First-principles data

## monoclinic IrPd2NiGe2 [P21/m]
DFT-PBE results
volume: 14.9 Å³ per atom

## orthorhombic MnFePdNi5 [Amm2]
MACE-MPA-0 (machine-learned potential) results
volume: 12.0 Å³ per atom

## monoclinic InGaAlN3 [Cm]
SevenNet-0 (machine-learned potential) results
volume: 12.8 Å³ per atom

## Nowotny–Juza LiMgAs
MACE-MPA-0 (machine-learned potential) results
volume: 20.1 Å³ per atom

## cubic BaSnO3 [Pm-3m]
LAK results
volume: 14.5 Å³ per atom
experiment: volume = 13.87 Å³/atom (diffraction)

## Na2Li4MnCl8 [I4/mmm]
DFT-PBE results
volume: 20.7 Å³ per atom

## cubic MoC (molybdenum monocarbide) [F-43m]
PET-OMat-S (machine-learned potential) results
volume: 12.8 Å³ per atom

## orthorhombic Zr2Ti2CrN5 [Immm]
SevenNet-0 (machine-learned potential) results
volume: 10.7 Å³ per atom

## monoclinic SnPt2SSe5 [Cm]
PBE+D3(BJ) results
volume: 21.2 Å³ per atom

## rhombohedral Zn2STe [R3m]
DFT-PBEsol results
volume: 23.5 Å³ per atom

## Cd4Hg2SSe5 [P1]
DFT-PBE results
volume: 29.4 Å³ per atom

## monoclinic Bi3SbSe3Te3 [Cm]
PBE+D3(BJ) results
volume: 30.4 Å³ per atom

## TaVN2 [Imm2]
MACE-MPA-0 (machine-learned potential) results
volume: 10.0 Å³ per atom

## AlB2-type zirconium boride
DFT-PBEsol results
volume: 10.1 Å³ per atom
experiment: volume = 10.18 Å³/atom (diffraction)

## trigonal SrMg2Bi2 [P-3m1]
PET-MAD-S 1.6+D3(BJ) (machine-learned potential) results
volume: 31.7 Å³ per atom

## cubic AlB3As4 [P-43m]
DFT-PBEsol results
volume: 15.9 Å³ per atom